Al5Ga3Te4Se4, ultrathin sheet, +1.6% equibiaxial in-plane strain; HSE06@PBE; calculated band gap 2.06 eV
HfTaSe4 in C2/m, no. 12, lattice fixed to that of HfVSe4; PBE+D3(BJ); density of states within about 0.2 eV of the Fermi level 0.345 states/eV per atom
Pt3Te2, ultrathin sheet, +2% equibiaxial in-plane strain; GGA-PBE; energy relative to the unstrained cell 12.93 meV/atom; mean in-plane stress, positive in tension 3.664 N/m
Cu2HgSiTe4 in Ama2; DFT-LDA; formation energy -0.05 eV/atom
PbAl2ZrO6 in P4/mmm, no. 123; SevenNet-0 (machine-learned potential); shear modulus (Hill average) 97.06 GPa; Young's modulus (Hill average) 250.4 GPa; elastic constant C11 311.4 GPa; elastic constant C12 170.6 GPa; elastic constant C13 131.1 GPa; elastic constant C33 303.5 GPa
InScZnO4 in R3m, no. 160, under uniaxial strain of -3% in the [1-100] direction; GGA-PBEsol; hole mass (harmonic mean over directions) 1.805 m_e; energy relative to the unstrained cell 5.267 meV/atom; uniaxial stress, positive in tension -4.059 GPa
In3P2As in I-4m2, no. 119; r2SCAN meta-GGA; calculated band gap 0.69 eV
hexagonal gallium(III) nitride; PBEsol+D3; calculated band gap 1.81 eV [measured: band gap = 3.4 eV (wurtzite, at Γ)]
GeSiC2 in P-6m2, no. 187; GFN1-xTB (tight binding) (remark: doubtful: it relaxed to a cell whose proportions differ from the given one's by over 8%); volume 17.9 Å³/atom
lanthanum orthoferrite (LaFeO3) in Pnma, no. 62, under biaxial strain of +2.25% in the (010) plane; GGA-PBEsol; lattice constant a 5.508 Å; lattice constant b 7.497 Å; lattice constant c 5.570 Å; density 7.010 g/cm³; mean distance to the nearest neighbour 2.045 Å; shortest distance from Fe to its first shell of neighbours 1.909 Å [measured: LaFeO3 (Pnma): a = 5.551, b = 7.854, c = 5.545 Å (powder XRD, on the paper's own axes); unstrained LaFeO3 (orthorhombic, Pnma): density = 6.63 g/cm³]
Zr2CS MAX phase in P63/mmc, at 5 GPa; GGA-PBEsol; volume 14.7 Å³/atom [measured: Zr2CS (P63/mmc) at ambient pressure: volume = 15.12 Å³/atom (diffraction)]
ZnCrNiO4 in Imma; PBE+U; largest spin moment on one atom 2.740 μB